AlCoRu (Cmcm) / PBE / DOS within ~0.2 eV of EF: 0.804 states/eV per atom / electron spin polarization in an energy window around EF: -16.61 % / highest spin magnetic moment among all atomic sites: 1.683 μB
Ta2Mo2GeSi7 (P4mm) / PET-MAD-S 1.6 (machine-learned potential) / elastic stiffness constant C44: 189.0 GPa / polycrystalline Poisson's ratio ν (Hill average): 0.150 / aggregate compressional wave velocity VP: 6.826 km s⁻¹ / vt (polycrystal): 4.380 km s⁻¹ / Debye characteristic temperature from elastic data: 595.0 K
TiHfLaLiO6 (F-43m), 10 GPa / LDA (remark: doubtful) / hole effective mass (harmonic mean over directions): 1.391 m₀
PtOS (P4/nmm) / PET-OMat-S (machine-learned potential) / lowest Γ-point phonon frequency excluding acoustic modes (imaginary reported as negative): -334.5 cm-1
L12 Pt3Sn (Pm-3m), at 8 GPa / r²SCAN / V/N: 15.9 Å³/atom [lab value: Pt3Sn (Pm-3m) at ambient pressure: volume = 16.00 Å³/atom (diffraction)]
BiPt2Y5 (I4/mcm) / PBEsol / E_form: -0.94 eV atom⁻¹
ordered Na0.5Li0.5C (Imm2) / r2SCAN+D3(BJ) / lowest Γ-point phonon frequency excluding acoustic modes (imaginary reported as negative): 174.3 cm-1
Zn2EuGe2 (P4/nmm), under +1.5% shear between [110] and [001] / PBE / highest spin magnetic moment among all atomic sites: 6.556 μB / E(ε) − E(0): 0.468 meV/atom / shear stress τ: 0.502 GPa
novgorodovaite (CaCH2O3Cl), -1% isotropic strain within the (001) plane / HSE06@PBE / calculated lowest direct band-gap energy E_dir: 5.254 eV
AlIn7N6Sb2 (Pm) / r²SCAN / V/N: 19.4 Å³/atom
TiWN2 (Pmm2) / PET-MAD-S 1.6 (machine-learned potential) / Voigt–Reuss–Hill shear modulus: 218.7 GPa / aggregate Young's modulus Y (VRH): 522.4 GPa / polycrystalline Poisson's ratio ν (Hill average): 0.194 / aggregate compressional wave velocity VP: 7.261 km s⁻¹ / vt (polycrystal): 4.473 km s⁻¹ / Debye characteristic temperature from elastic data: 685.2 K
Pb3Mg3S5Se (P3m1) / PBEsol / electron effective mass m*: 0.36 m₀